CaIrPb2 (space group Cmcm, No. 63), -2% (001) biaxial strain by HSE06 hybrid DFT -> volume 23.7 Å³ per atom
inverse Heusler Mn2CoGe (space group F-43m), +2.4% uniaxial strain along [110] by DFT (PBEsol) (remark: doubtful) -> volume 11.4 Å³ per atom
In2Ni6SbSn (space group Pmm2, No. 25) by PET-OMat-S (machine-learned potential) -> volume 15.8 Å³ per atom
BaLaNaS3 (space group Cmcm) by MACE-MPA-0 (machine-learned potential) -> volume 27.8 Å³ per atom
C2CdHf3 (space group P6_3/mmc, No. 194), +1.6% (11-20) biaxial strain by r2SCAN meta-GGA -> volume 16.2 Å³ per atom
Br4CN2S3 (space group Pna2_1, No. 33), at a pressure of 2 GPa by HSE06+D3(BJ) -> volume 20.8 Å³ per atom
BaBiO3 (space group Pm-3m, No. 221) by DFT (PBEsol) -> volume 16.5 Å³ per atom; vs experimental value: BaBiO3 (C2/m): volume 16.35 Å³/atom (diffraction)
Cu6SnMoS8 (space group F-43m), at 4 GPa by r2SCAN meta-GGA -> volume 18.6 Å³ per atom
Al6AsN5 (space group R3, No. 146), -0.5% (0001) biaxial strain by r2SCAN meta-GGA -> volume 11.9 Å³ per atom
AgInTe2 (space group Amm2, No. 38) by r2SCAN meta-GGA -> volume 34.3 Å³ per atom; vs experimental value: AgInTe2 (I-42d): volume 33.02 Å³/atom (diffraction)
Bi2OSr5Te (space group P4/mmm, No. 123) by r2SCAN+rVV10 -> volume 33.1 Å³ per atom
Co3GaTi2 (space group R-3m, No. 166) by MACE-MPA-0 (machine-learned potential) -> volume 13.0 Å³ per atom
Hf2Se (space group P6_3/mmc, No. 194) by AM05 -> volume 20.2 Å³ per atom
AlKSe2 (space group I-42d, No. 122), at a pressure of 2 GPa by WC -> volume 26.1 Å³ per atom
C2Cr2MoNb (space group Pm, No. 6) by rMS-RPBEl -> volume 11.5 Å³ per atom
AlMn (space group Pm-3m, No. 221) by DFT (PBEsol) -> volume 12.4 Å³ per atom
LiMgLa2Ru2Si4 (space group C222), +3% biaxial strain in the (001) plane by SevenNet-l3i5 (machine-learned potential) -> volume 18.8 Å³ per atom
bcc Al by DFT-LDA -> volume 16.3 Å³ per atom; vs experimental value: Al (Fm-3m): volume 16.60 Å³/atom (diffraction)
C32H34N2O2Te2 (space group P-1, No. 2) by r2SCAN+D3(BJ) -> volume 9.2 Å³ per atom
Sn2SeS3 (space group Pmc21) by DFT (PBEsol) -> volume 22.4 Å³ per atom
C9H9ClN2O2 (space group P-1, No. 2), +2.4% (001) biaxial strain by HSE06+D3(BJ) -> volume 10.2 Å³ per atom; vs experimental value: unstrained C9H9ClN2O2 (P-1): volume 10.20 Å³/atom (298 K, diffraction)
Cu9Ir2Ni3Pt (space group Cm, No. 8) by r2SCAN meta-GGA (remark: doubtful) -> volume 12.2 Å³ per atom
Co2NiRhW2 (space group C2, No. 5), -0.8% (001) biaxial strain by PET-OMAD-S (machine-learned potential) -> volume 12.4 Å³ per atom
Ni3Cu7 (space group C2/m) by PET-OMat-S (machine-learned potential) -> volume 11.4 Å³ per atom